Calculated properties

With B3LYP, we obtain for Zn$_2$GeO$_4$ (R$\bar{3}$) a calculated E$_{gap}$ of 4.17 eV. Experiment gives Zn2GeO4 (R-3) a band gap of 4.4 eV (powder, diffuse reflectance).
With r2SCANh, we obtain for CdSiP$_2$ (I$\bar{4}$2d) a calculated E$_{gap}$ of 2.07 eV. When it is measured, the band gap is 2.1 eV (single crystal).